Compound & Space group & Case & Theory & Remark & Result & measured \\
\hline
Hf2CoNi3Si4 & Cm & - & PBEsol & - & lattice constant a 10.29 Å; b lattice parameter 3.706 Å; unit-cell edge length c 7.414 Å; density 8.871 g/cm³; mean NN distance 2.354 Å; β angle of the conventional unit cell 111.2 ° & - \\
Ga$_5$AlN$_6$ & Cm & point defect Zn$_{\mathrm{Ga}}$ (site 3 of 5), 10% Zn & PBE & - & lattice constant a 16.66 Å; b lattice parameter 3.201 Å; unit-cell edge length c 5.233 Å; average nearest-neighbor distance at the 4-coordinate dopant site 2.030 Å; relative variation of the volume per atom 0.431 % & - \\
beta-Ga$_2$O$_3$(100) surface & C2/m & 5.9 Å film & HSE06@PBE & - & electron affinity 4.17 eV & electron affinity 4 eV (single crystal, (100) face, photoemission spectroscopy) \\
ilmenite-type ZnSnO$_3$(0001) surface & R$\bar{3}$ & 18.7 Å film & PBE+D3 & doubtful: it includes the strain energy of another functional's geometry & surface energy per unit area 0.98 J/m² & - \\
MgHg$_3$Ge$_2$Se$_8$ & C2 & - & PBE & - & formation energy from the elements -0.37 eV/atom & - \\
wurtzite BN & - & point defect C$_{\mathrm{N}}$, 1 in 18 & PBE & - & lattice constant a 2.560 Å; unit-cell edge length c 4.240 Å; average nearest-neighbor distance at the 4-coordinate dopant site 1.585 Å; relative variation of the volume per atom 0.802 % & - \\
Ti2GeSi3 & P2/c & (001) surface, 4.3 Å film & rev-vdW-DF2 & - & electron work function 4.16 eV & - \\
ordered Ge$_{0.5}$Si$_{0.5}$O$_2$(010) surface & Cmmm & 6.1 Å film & HSE06@PBE & - & calculated energy gap 4.40 eV & - \\
FeMo$_2$(11$\bar{2}$0) surface & P$\bar{3}$m1 & 4.3 Å film & PW91 & - & density of states within about 0.2 eV of the Fermi energy 1.209 states/eV per atom; DOS spin polarization near E$_F$ -8.49 %; largest atomic spin magnetic moment 2.467 μ_B & - \\
MgO & P4/mmm & - & LDA & - & calculated energy gap 1.85 eV & MgO (Fm-3m): band gap 7.8 eV \\
YCuAs$_2$(100) surface & P4/nmm & 3.9 Å film & vdW-DF & - & density of states within about 0.2 eV of the Fermi energy 0.248 states/eV per atom & - \\
2H-NbSe$_2$ & - & - & r²SCAN+D3(BJ) & - & average volume per atom 21.7 A^3/atom & volume 21.44 Å³/atom (diffraction) \\
Ag$_3$Cu$_4$Al$_3$ & P3m1 & point defect Pt$_{\mathrm{Cu}}$ (site 3 of 4), 6.25% Pt & r2SCAN & doubtful: the k-mesh, or the interpolation on it, may be too coarse & density of states within about 0.4 eV of the Fermi energy 0.225 states/eV per atom & - \\
ordered GeSe$_{0.25}$S$_{0.75}$ & Cm & - & WC & - & calculated widest band gap in the vicinity of the Fermi level 0.309 eV; calculated gap between the highest occupied and lowest unoccupied levels 0.309 eV & - \\
tetragonal ZrO$_2$ & - & - & PBEsol & - & formation energy from the elements -3.54 eV/atom & ZrO2 (phase not stated): formation enthalpy -1098 kJ/mol (298.15 K) \\
In$_2$GaSb$_2$As(010) surface & Imm2 & 13.3 Å film & HSEsol & - & calculated energy gap 0.55 eV & - \\